First-principles data

[PW91] Hf2Pd (space group I4/mmm): computed band gap = 0.0 eV
[PBEsol] Hf2ZrCN (space group R3m), (11-20)-oriented surface, thickness t = 4.9 Å: work function = 3.5 eV
[PET-OMAD-S (machine-learned potential)] LaY (space group R3m), (11-20)-oriented surface, thickness t = 3.7 Å: surface energy = 1.0 J/m2
[PBE+D3(BJ)] As2Se3 (space group C2/m): mean spacing of the layers = 6.586 Å
[r2SCAN+rVV10] 1T-TiSe2, 2D slab, 2-layer slab: work function = 5.5 eV
[PBE] Y2ScAlN4 (space group R3m): computed widest gap near the Fermi level = 0.221 eV, computed gap between filled and empty levels = 0.221 eV
[PBEsol] D022 VPt3, (100)-oriented surface, thickness t = 3.8 Å: surface energy = 2.5 J/m2
[SevenNet-l3i5 (machine-learned potential)] Ag2GeS3 (space group Cmc21), (100) surface, 17.5 Å film: surface energy = 0.1 J/m2
[PBEsol] ordered Ga0.75Al0.25As (space group P3m1), neutral vacant arsenic site (site 4 of 4), supercell of 32 atoms: computed gap between filled and empty levels = 0.000 eV
[LDA] ordered Sn0.0625Ge0.0625Si0.875 (space group Cm) (remark: doubtful: it includes the strain energy of another functional's geometry): formation energy = 0.1 eV/atom
[HSE06] zincblende CdTe (space group F-43m), (110)-oriented surface, thickness t = 9.3 Å: computed band gap = 2.1 eV; vs expt.: bulk CdTe (zinc blende, F-43m): band gap = 1.5 eV
[PBEsol] TiTaRu2 (space group P4/mmm), (110)-oriented surface, thickness t = 8.7 Å: surface energy = 2.5 J/m2
[LDA] Mg6SnAs (space group Amm2), neutral vacant magnesium site (next to 2 As and 10 Mg), supercell of 32 atoms: density of states within about 0.4 eV of the Fermi level = 0.353 states/eV per atom
[RPBE] coesite (SiO2) (space group C2/c), neutral interstitial lithium, 24-site supercell, μ_O at the O-rich limit (remark: doubtful: it includes the strain energy of another functional's geometry): formation energy = 2.7 eV
[r2SCAN+rVV10] MoW2O9 (space group Cmmm): formation energy = -2.2 eV/atom
[PET-OMAD-S+D3(BJ) (machine-learned potential)] BiSbI5Br, 2D slab: formation energy = -0.7 eV/atom
[PBE] Zn, (10-10)-cut slab, ~12 Å thick (remark: doubtful): height between the outermost atoms = 9.723 Å
[PBEsol] MnFe2Co (space group P3m1), (11-20)-oriented surface, thickness t = 3.7 Å (remark: doubtful: the cells may differ in a second way, such as a distortion that only some of them made, so their differences needn't come from the stated change): work function = 4.6 eV
[r2SCAN] Nb2VSnO8 (space group Imm2): net magnetic moment = 0.2 μB/atom
[PBEsol] TlVO3 (space group Pbcm), (010)-oriented surface, thickness t = 11.0 Å: computed band gap = 2.7 eV
[PBE] ordered Cd0.5Hg0.5S (space group Pmn2_1), (100)-oriented surface, thickness t = 4.2 Å: electron affinity = 4.1 eV
[LDA] MnBi2S2Te2 (space group R3m), 2D slab, 1L nanosheet (remark: doubtful): ionization energy = 4.7 eV
[PBEsol] Ir4Pt2CoNiSi8 (space group Cm): formation energy = -0.7 eV/atom
[PBEsol] marcasite-type OsSb2, (100)-oriented surface, thickness t = 14.9 Å: surface energy = 2.1 J/m2
[r2SCAN] AlP, (110)-cut slab, ca. 12 Å thick, outermost phosphorus exchanged for nitrogen: electron affinity = 3.9 eV
[r2SCAN] GaSnTe2 (space group P4/mmm), (110) surface, 12.2 Å film: work function = 4.6 eV
[RPBE] WRuO4 (space group Cmmm), (100) surface, 10.1 Å film: work function = 5.4 eV
[HSEsol] Si2GeSn (space group P3m1), (11-20) surface, 8.2 Å film, hydrogen-capped: computed smallest direct gap = 2.481 eV
[PBE0@PBE] monoclinic InSe, 2D slab, 4-layer slab: electron affinity = 3.7 eV; vs expt.: InSe (layered, R3m): electron affinity = 4.45 eV (few layers)
[PBEsol] Sr2CuO2I2, lanthanum substitutional on strontium in a sheet, 12.5% La-doped (remark: doubtful): work function = 5.3 eV
[RPBE] Li2IrReO6 (space group R3), neutral Ir-on-Li antisite (site 1 of 2), 40-atom cell, from the pure elements (remark: doubtful: it includes the strain energy of another functional's geometry): formation energy = 5.8 eV
[PBEsol] Hf2ZrNb2S10, antimony substitutional on sulfur (site 6 of 10) in a sheet, 10% Sb-doped: lattice constant a = 3.469 Å, lattice constant b = 30.27 Å, height between the outermost atoms = 3.562 Å, mean distance from the doped site to its 3 nearest neighbours = 2.939 Å, change in area per atom = -0.488 %